{"compound": "LiPd₃Ge₂O₆", "space_group": "No. 12", "method": "DFT-r2SCAN", "contrast of the reflectance between polarisations at 633 nm [points]": 12, "mean ε2 of the transitions between bands from 800 to 2500 nm": 4.6, "mean absorption of a small sphere in water from 700 to 1350 nm [μm² per μm³]": 12.7, "mean absorption of a small sphere in water from 400 to 700 nm [μm² per μm³]": 28.4}
{"compound": "MgTaN₂", "space_group": "No. 166", "method": "DFT-r2SCAN", "least plasma energy over polarisations [eV]": 2.85, "ratio of the second-greatest to the greatest of the three principal plasma energies": 1, "share of sunlight that a flat surface absorbs [%]": 46, "transmittance of daylight through a film 200 nm thick [%]": 36, "plasmonic quality −ε1/ε2 at 555 nm": 0.00, "reflectance at 555 nm [%]": 17}
{"compound": "Rb₄SnO₄", "space_group": "No. 114", "method": "DFT-r2SCAN", "volume [Å³/atom]": 22.1, "measured": "Rb4SnO4 (P-1): volume = 22.45 Å³/atom (293 K, diffraction)"}
{"compound": "Ta9WRe3Ru2", "space_group": "I4mm", "method": "DFT-r2SCAN", "net moment [μB/atom]": 0.00}
{"compound": "GaZr₃N₂", "space_group": "No. 194", "method": "DFT-r2SCAN", "net moment [μB/atom]": 0.00}
{"compound": "Sr3BiF4", "space_group": "P4/mmm", "system": "(101) surface", "method": "DFT-r2SCAN", "surface energy [J/m2]": 0.45}
{"compound": "Sc6Ti2O13", "space_group": "Amm2", "system": "(010) surface", "method": "DFT-r2SCAN", "surface energy [J/m2]": 0.97}
{"compound": "wurtzite AlAs", "space_group": "P63mc", "method": "DFT-r2SCAN", "volume [Å³/atom]": 22.8, "measured": "AlAs (F-43m): volume = 22.67 Å³/atom (diffraction)"}
{"compound": "NaCl-type ScBi", "method": "DFT-r2SCAN", "spin polarisation of the current, negative for the minority spin [%]": 0.00, "lowest plasma frequency of any direction [eV]": 2.49, "highest plasma frequency of any direction [eV]": 2.49, "resistivity times mean free path [10⁻¹⁶ Ω m²]": 53.4, "resistivity times mean free path, along the best axis [10⁻¹⁶ Ω m²]": 53.4, "resistivity times mean free path, along the worst axis [10⁻¹⁶ Ω m²]": 53.4}
{"compound": "Ag3PSe4", "space_group": "Pmn21", "method": "r²SCAN+rVV10", "density [g/cm³]": 5.86, "energy above competing phases [meV/atom]": 15, "cohesive energy [eV/atom]": 3.12}
{"compound": "AlVO₄", "space_group": "No. 2", "method": "DFT-HSE06", "calculated band gap [eV]": 4.74}
{"compound": "WSbI", "space_group": "P63mc", "method": "r²SCAN+rVV10", "shear modulus [GPa]": 34, "Young's modulus [GPa]": 81}
{"compound": "TaBeB", "space_group": "No. 194", "method": "DFT-r2SCAN", "density [g/cm³]": 11.26, "energy above competing phases [meV/atom]": 18, "cohesive energy [eV/atom]": 6.66, "states at Fermi level [per eV per atom]": 0.08}
{"compound": "Co₂Fe₄TeSe₅", "space_group": "No. 25", "method": "DFT-r2SCAN", "largest atomic moment [μB]": 3.16, "magnetisation [T]": 0.00, "lead of parallel spins over the best other order [meV per magnetic atom]": -221}
{"compound": "YZr₂B₆", "space_group": "No. 191", "system": "(101̄0)-oriented surface", "method": "DFT-r2SCAN", "surface energy [J/m2]": 2.90}
{"compound": "W₅B₄C₃", "space_group": "No. 187", "system": "(202̄1)-oriented surface", "method": "DFT-r2SCAN", "surface energy [J/m2]": 3.75}
{"compound": "Ag₃Zn₅Al₃", "space_group": "No. 160", "method": "DFT-r2SCAN", "root-mean-square Fermi velocity [10⁵ m/s]": 9.79, "plasma frequency along a [eV]": 6.39, "plasma frequency along b [eV]": 6.39, "plasma frequency along c [eV]": 6.88}
{"compound": "Ba₃SrGa₄Al₂O₁₂Te", "space_group": "No. 8", "method": "DFT-HSE06", "calculated band gap [eV]": 3.17}
{"compound": "ZnIrSbS₂", "space_group": "No. 29", "method": "r²SCAN+rVV10", "energy of formation [eV/atom]": -0.69}
{"compound": "BaCuGe", "space_group": "No. 194", "method": "DFT-PBEsol", "net moment [μB/atom]": 0.00}
{"compound": "AgScS₂", "space_group": "No. 164", "method": "r²SCAN+rVV10", "shear modulus [GPa]": 24, "Young's modulus [GPa]": 64}
{"compound": "Mg₄Cu₃AgSb₄", "space_group": "No. 120", "system": "(001)-oriented surface", "method": "r²SCAN+rVV10", "remark": "may be polar", "surface energy [J/m2]": 0.80}
{"compound": "Rb₃K₃BaHfNb₆O₂₁", "space_group": "No. 146", "method": "DFT-r2SCAN", "least principal strain coefficient in a field along the polar axis [pC/N]": 6.5, "largest coupling of a shear thickness vibration [%]": 86.6, "largest transverse coefficient e31,f of a clamped film [C/m²]": 14.21, "largest harvesting figure e31,f²/ε [GPa]": 122.6}
{"compound": "NaGeTe₂", "space_group": "No. 13", "method": "r²SCAN+rVV10", "calculated band gap [eV]": 1.13}
{"compound": "Sr₆Cu₂O₉", "space_group": "No. 128", "method": "r²SCAN+U", "volume [Å³/atom]": 15.0}
{"compound": "NiO₂", "space_group": "No. 227", "system": "temperature: 300", "method": "r²SCAN+U", "lattice thermal conductivity along c at 300 K by the Boltzmann equation in r2SCAN+U [W/(m K)]": 95.99, "rise in the lattice thermal conductivity in r2SCAN+U at 300 K with one isotope of each element [%]": 11.1}
{"compound": "ZnTiN₂", "space_group": "No. 33", "method": "Meep, on r²SCAN with the gap of HSE06", "wire-grid extinction ratio at 248 nm [dB]": 46.1, "wire-grid transmittance at 248 nm [%]": 31}
{"compound": "GaSi₂P", "space_group": "No. 160", "method": "DFT-r2SCAN", "volume [Å³/atom]": 20.2}
{"compound": "Y₆Bi₅Te₇", "space_group": "No. 25", "method": "r²SCAN+rVV10", "resistivity times mean free path, along the worst axis [10⁻¹⁶ Ω m²]": 963.0}
{"compound": "NaTiOF₃", "space_group": "No. 14", "method": "r²SCANh", "calculated band gap [eV]": 4.12}
{"compound": "Sb₅Te₄", "space_group": "No. 164", "system": "(101̄3)-oriented surface", "method": "r²SCAN+rVV10", "work function [eV]": 4.40}
{"compound": "Ga2As2H2ICl", "space_group": "P3m1", "method": "HSEsol", "energy of formation [eV/atom]": -0.43}